First-principles data

[HSE06] TiPd3Si8 [Pm-3m]: formation energy = -0.1 eV atom⁻¹
[HSE06] Ba4SbI2Cl3 [Cm]: formation energy = -2.2 eV atom⁻¹
[PET-OMAD-S (machine-learned potential)] W3Ga [Pm-3n]: formation energy = 0.1 eV atom⁻¹
[GGA-PBEsol] RuNi₂Ge₃ [P4/mmm]: formation energy = -0.2 eV atom⁻¹
[PET-OMAD-S (machine-learned potential)] Rb₂MgSnSe₄ [I-4]: formation energy = -0.9 eV atom⁻¹
[GGA-PBEsol] Ti4Ta3VMn2 [Amm2]: formation energy = 0.0 eV atom⁻¹
[HSE06] YTaAl [P4/nmm]: formation energy = -0.3 eV atom⁻¹
[rMS-RPBEl] Mg₂CdHgZnS₅ [Cm] (remark: doubtful: it includes the strain energy of another functional's geometry): formation energy = -0.8 eV atom⁻¹
[LDA] TiNiCuIn [F-43m]: formation energy = -0.3 eV atom⁻¹
[LAK] BeAl₂Te₄ [I-4] (remark: doubtful: it includes the strain energy of another functional's geometry): formation energy = -0.4 eV atom⁻¹
[LDA] ScGe₂SbSe₅ [P3m1] (remark: doubtful: it includes the strain energy of another functional's geometry): formation energy = -0.6 eV atom⁻¹
[TM] HfV₃B₈ [P6/mmm]: formation energy = -0.9 eV atom⁻¹
[RPA@r2SCAN] TaPd [P4/mmm]: formation energy = -0.3 eV atom⁻¹
[GGA-PBEsol] TiCu₂ [Cmcm]: formation energy = -0.1 eV atom⁻¹
[PET-MAD-S 1.6 (machine-learned potential)] Nb₂Ru₅Ir [Amm2]: formation energy = -0.3 eV atom⁻¹
[GGA-PBEsol] IrPt2Cu [Pmmm]: formation energy = 0.0 eV atom⁻¹
[r²SCAN] Mo₃Ni [Pm-3n]: formation energy = 0.1 eV atom⁻¹
[optB88-vdW] Sc₃In₃HfSe₈ [R-3m] (remark: doubtful: it includes the strain energy of another functional's geometry): formation energy = -1.3 eV atom⁻¹
[r²SCAN] MgBaSi [P4/nmm]: formation energy = 0.2 eV atom⁻¹
[GGA-PBEsol] LaSc₂Ga₃ [P4/mmm]: formation energy = -0.6 eV atom⁻¹
[r²SCAN] VSiSb [P4/nmm]: formation energy = -0.3 eV atom⁻¹
[MACE-MPA-0 (machine-learned potential)] Cu3Ir4Ga2 [P-3m1]: formation energy = -0.1 eV atom⁻¹
[PET-OMat-S+D3(BJ) (machine-learned potential)] HgTe (mercury(II) telluride) [Pnma]: formation energy = -0.1 eV atom⁻¹ [experiment: HgTe (F-43m): formation enthalpy -7.6 kcal/mol, or -0.165 eV/atom (298 K)]
[HSE06] CaYZn₄ [Immm]: formation energy = -0.3 eV atom⁻¹
[GGA-PBEsol] BeHgCdS₃ [Imm2]: formation energy = -0.6 eV atom⁻¹
[r2SCAN+rVV10] Ba₃P₂O₂Te₆ [P-3m1]: formation energy = -1.4 eV atom⁻¹
[LDA] Ni₂In₃ [P-3m1] (remark: doubtful: it includes the strain energy of another functional's geometry): formation energy = -0.2 eV atom⁻¹ [experiment: formation enthalpy -104 kJ/mol (at 298 K)]
[r²SCAN] RbAgPbF6 [P312]: formation energy = -2.2 eV atom⁻¹
[LDA] BaPt₃P [P4mm]: formation energy = -0.8 eV atom⁻¹
[GGA-PBEsol] Cd3SeTe2 [I-4m2]: formation energy = -0.4 eV atom⁻¹
[r²SCAN] InAl₂GaAsBi₃ [Pm]: formation energy = -0.1 eV atom⁻¹
[PET-OMat-S+D3(BJ) (machine-learned potential)] PbGe₂Si₃N₈ [R-3m]: formation energy = -0.3 eV atom⁻¹